At the PBEsol+D3(BJ) level, C₄H₄N₈ (space group P2₁/c, #14) (under an applied pressure of 6 GPa) shows an effective mass of electrons of 1.29 mₑ.

At the PBEsol level, KPF₆ (space group R3̄, #148) shows an effective mass of electrons of 0.62 mₑ.

At the LDA level, RbI (space group R3m, #160) shows an effective mass of electrons of 0.33 mₑ. Experimentally, RbI (Fm-3m) has an electron mass of 0.365 mₑ (the bare band mass, the polaron's being 0.72).

At the rev-vdW-DF2 level, HfZrTiS₆ (space group Cm, #8) (remark: doubtful) shows an effective mass of electrons of 0.67 mₑ.